Calculated properties

compound, space group, system, functional, remark, cell volume per atom [A^3/atom], experiment
CoZnOTe, #160, -, DFT-PBE, -, 17, -
Hf2ZrGeO8, #21, -, DFT-PBEsol, -, 13, -
SnSi2, #12, -, DFT-PBEsol, -, 24, -
fluorite-type magnesium difluoride, -, -, DFT-PBE, -, 11, MgF2 (P42/mnm): volume = 10.73 Å³/atom (diffraction)
delafossite LaCuO2, #166, -1.5% (0001) biaxial strain, MACE-MPA-0 (machine-learned potential), -, 18, unstrained LaCuO2 (R-3m): volume = 18.10 Å³/atom (diffraction)
Ga2Al2N3P, #8, +3.6% uniaxial deformation along [010], DFT-PBE, -, 14, -
ScGa3O6, #8, -, DFT-PBE, -, 12, -
K4SbTaO6, P3, -4.5% uniaxial strain along [0001], DFT-r2SCAN, -, 16, -
ordered AlSe0.875S0.125, #6, -, DFT (LDA), -, 24, -
Sc2GaN3, #164, -, DFT-r2SCAN, -, 11, -
CSi7, #146, -, DFT-r2SCAN, -, 16, -
Mg3Ge, #176, -, PET-OMat-S (machine-learned potential), -, 21, -
InAlAsN, #25, +1.5% (001) biaxial strain, PET-OMAD-S (machine-learned potential), doubtful: it relaxed to a cell whose proportions differ from the given one's by over 8%, 18, -
hcp gold, -, +0.8% (11-20) biaxial strain, PBE+D3, -, 17, unstrained Au (P63/mmc): volume = 17.77 Å³/atom (diffraction)
ordered NiAs0.5Sb0.5, #187, -1.5% uniaxial deformation along [11-20], DFT-PBE, -, 16, -
Mg3NiSi4O12, #5, -, PBE+U, -, 11, -